DFT results

LiHO (space group Pmc21) | PBE+D3(BJ) | formation energy from the elements: -1.60 eV per atom; vs experiment: LiHO (P4/nmm): formation enthalpy = -115.84 kcal/mol, or -1.6744 eV/atom (298.15 K)
Lu2Si3O9 (space group P63/mcm, #193) | LDA | effective mass of electrons: 0.48 m₀
ordered CdS0.5Se0.5 (space group Pm, #6), ε = -1.5% along [100], all other strain components zero | PBE | mh* (harmonic average over directions): 0.274 m₀
NaLuSe2 (space group R-3m, #166), same cell size and shape as NaLuS2 | PET-MAD-S 1.6 (machine-learned potential) (remark: without LO-TO splitting) | maximum zone-center phonon frequency (no LO-TO splitting): 227 1/cm
VRe2Sn (space group Ama2) | PBE | cell volume per atom: 16.1 A^3/atom
rock salt LaO (space group Fm-3m, #225) | rSCAN | cell volume per atom: 17.0 A^3/atom
Ga (space group Cmce) | LDA | electronic DOS in a window of about ±0.2 eV centered on the Fermi energy: 0.207 states/eV per atom
D023 MnPd3 (space group I4/mmm, #139) | PBEsol | electronic DOS in a window of about ±0.2 eV centered on the Fermi energy: 0.889 states/eV per atom | spin polarisation near the Fermi level: -0.82 % | highest spin moment of any atom: 3.982 μB; vs experiment: ordered moment = 4 μB (for Mn, give or take 0.2, by neutron diffraction, on a polycrystal)
BaCa2S3 (space group P-3m1) | WC | effective mass of electrons: 0.42 m₀
Sn2Ge2P2IBr, nanosheet, biaxial strain ε∥ = +1.5% | PBEsol | mean nearest-neighbour (NN) spacing: 2.601 Å | thickness t measured between outermost atomic centres: 9.002 Å | minimum distance from P to its nearest neighbors: 2.389 Å | largest P–ligand distance in the first coordination shell: 2.692 Å
LiCuH2 (space group R-3m, #166), relaxed from C2/m | MACE-MPA-0 (machine-learned potential) (remark: without LO-TO splitting) | maximum zone-center phonon frequency (no LO-TO splitting): 1844 1/cm
ErGd2Pt2Al9 (space group Immm, #71) | PBE+U | formation energy from the elements: -0.68 eV per atom